Simulation summary

HSEsol predicts that marcasite-type ruthenium diarsenide (at 16 GPa) has a calculated direct band gap of 1.496 eV.

MS2 predicts that Pb$_{3}$Ge$_{2}$Si in P3m1 has a calculated band-gap energy of 0.0 eV.

DFT-r2SCAN gives Mg$_{2}$SnSiN$_{4}$ in C2 (at 16 GPa) a calculated direct band gap of 3.296 eV.

DFT-PBE gives HgZnSTe in R3m (at 6 GPa) (remark: without LO-TO splitting) a highest-frequency Γ mode without LO–TO splitting of 318 cm⁻¹.

DFT-PBEsol predicts that InAlO$_{3}$ in P6$_{3}$/mmc (-1.5% biaxial strain in the (0001) plane) has an atomic volume of 11 Å^3/atom.

Experimentally, NbSe2 (hexagonal, P63/mmc) has a density of 6.3 g/cm³ (298 K). DFT-PBEsol gives niobium(IV) selenide in I4$_{1}$/a a calculated density of 6.082 g/cc, a mean nearest-neighbour distance of 2.483 angstrom, a length of lattice vector a of 12.41 angstrom, a cell parameter along the c axis of 7.120 angstrom and a mean distance d$_{avg}$ of the 3 nearest atoms from the Se site of 2.574 angstrom.

DFT-PBE gives MgCo$_{7}$O$_{8}$ in P3m1 (-0.75% uniaxial strain along [0001]) (remark: not the ground state) a length of lattice vector a of 3.247 angstrom, a cell parameter along the c axis of 20.70 angstrom, a calculated density of 4.963 g/cc, a mean nearest-neighbour distance of 1.964 angstrom, a minimum first-shell distance around Co of 1.955 angstrom and a largest Co–ligand distance in the first coordination shell of 1.995 angstrom.

MACE-MPA-0 (machine-learned potential) predicts that hexagonal hafnium diboride (-0.8% uniaxial strain along [0001]) has a strain energy per atom of 0.756 meV atom⁻¹ and a uniaxial stress (tension positive) of -3.077 GPa.

When Lu2O3 (Ia-3) is measured, the electronic permittivity is 4 and the refractive index is 1.91 (ceramic). DFT-PBEsol predicts that A-type lutetium sesquioxide in P$\bar{3}$m1 has a lowest zone-center optical phonon frequency (negative if imaginary) of 101.6 cm⁻¹, a mean electronic dielectric constant ε$_{∞}$ of 4.634, an orientationally averaged refractive index in the long-wavelength limit of 2.153 and a linear birefringence (e-ray index minus o-ray index) of -0.036.

DFT-r2SCAN gives In$_{2}$NP in R3m an average DOS within approximately ±0.2 eV of the Fermi level of 0.099 states/eV per atom.

DFT-PBE gives VSbO$_{2}$Se$_{2}$ in Cmmm a largest atomic spin magnetic moment of 0.536 μB.

DFT-PBE gives YScIn$_{2}$N$_{4}$ in P2/m (remark: doubtful) a direction-averaged hole mass m$_{h}$ (harmonic mean) of 0.615 m0.

DFT-PBEsol predicts that paraelectric lithium metatantalate (+1% uniaxial strain along [0001]) has a strain energy per atom of 0.718 meV atom⁻¹ and a uniaxial stress (tension positive) of 2.227 GPa.

PBEsol+SOC predicts that Cd$_{2}$SSe in P4/mmm (-0.8% uniaxial strain along [001]) has a lowest zone-center optical phonon frequency (negative if imaginary) of 36.37 cm⁻¹.

DFT-PBEsol predicts that Ge$_{3}$SiO$_{8}$ in R$\bar{3}$ (+0.8% uniaxial strain along [1-100]) has a direction-averaged hole mass m$_{h}$ (harmonic mean) of 0.847 m0, a strain energy per atom of 0.592 meV atom⁻¹ and a uniaxial stress (tension positive) of 3.511 GPa.

GLLB-SC predicts that WMoS$_{2}$Se$_{2}$ in P$\bar{6}$m2 has an electron effective mass m* of 0.61 m0.

DFT-PBEsol predicts that Ag3Cu2PdSn2 in R3m has a formation energy from the elements of 0.0 eV/atom.

DFT-PBE gives MgCdZn$_{2}$O$_{4}$ in Pm (+3.6% uniaxial strain along [010]) a length of lattice vector a of 5.383 angstrom, a unit-cell edge length b of 3.482 angstrom, a cell parameter along the c axis of 5.781 angstrom, a calculated density of 5.080 g/cc, a mean nearest-neighbour distance of 2.025 angstrom and a minimum first-shell distance around Mg of 1.969 angstrom.

Experimentally, CaTiO3 (perovskite, Pnma) has a density of 4.03 g/cm³ (293 K). DFT-PBEsol predicts that CaTiO3 in P4mm has a calculated density of 3.892 g/cc, a mean nearest-neighbour distance of 1.967 angstrom, a length of lattice vector a of 3.801 angstrom, a cell parameter along the c axis of 4.015 angstrom and a mean distance d$_{avg}$ of the 8 nearest atoms from the Ca site of 2.564 angstrom.

DFT-PBE gives lithium indium ditelluride in P3m1 (+0.75% biaxial strain in the (0001) plane) (remark: without LO-TO splitting) a highest-frequency Γ mode without LO–TO splitting of 352 cm⁻¹.

MACE-MPA-0 (machine-learned potential) predicts that CoSb2 in Pa-3 has an atomic volume of 20 Å^3/atom.

PET-OMAD-S (machine-learned potential) gives niobium monophosphide in I4$_{1}$md (-3% uniaxial strain along [110]) a strain energy per atom of 15.20 meV atom⁻¹ and a uniaxial stress (tension positive) of -10.37 GPa.

optB88-vdW predicts that B$_{6}$N$_{5}$P in R32 (at 4 GPa) has a direction-averaged hole mass m$_{h}$ (harmonic mean) of 0.461 m0.

AM05 gives GeSb2S4 in I-4m2 a calculated band-gap energy of 0.0 eV.

DFT-PBE gives ZrSnSe$_{4}$ in P$\bar{3}$m1 (remark: doubtful: it includes the strain energy of another functional's geometry) a formation energy from the elements of -0.8 eV/atom.

DFT-PBEsol predicts that Ca2CoAg in P4/mmm (+1% biaxial strain in the (001) plane) has an average DOS within approximately ±0.2 eV of the Fermi level of 0.999 states/eV per atom, a mean Fermi speed of 2.609 10⁵ m/s, a spin polarization near the Fermi level of -63.70 %, a largest atomic spin magnetic moment of 0.988 μB, a strain energy per atom of 0.439 meV atom⁻¹ and an avg. in-plane stress (+ = tension) of 0.417 GPa.

DFT-PBEsol gives GeSiO4 in Cmmm (-1.6% uniaxial strain along [100]) (remark: without LO-TO splitting) a highest-frequency Γ mode without LO–TO splitting of 890 cm⁻¹.

r2SCANh predicts that HfZrTi$_{2}$O$_{8}$ in Imm2 has a calculated band-gap energy of 3.7 eV.

rev-vdW-DF2 predicts that ScZn$_{2}$Se$_{3}$F in P$\bar{6}$m2 (at 8 GPa) has an atomic volume of 17 Å^3/atom.

DFT-PBEsol predicts that RePtS$_{2}$Te$_{2}$ in Imm2 has an average DOS within approximately ±0.4 eV of the Fermi level of 0.472 states/eV per atom.

optB88-vdW predicts that pre-perovskite PbTiO3 in I4/m (+2% uniaxial strain along [110], other dimensions held) has a strain energy per atom of 1.893 meV atom⁻¹ and a uniaxial stress (tension positive) of 2.030 GPa.

In the lab, BiPd (P63/mmc) shows a volume of 22.04 Å³/atom (diffraction). DFT-PBE gives BiPd in P2$_{1}$/c an atomic volume of 22 Å^3/atom.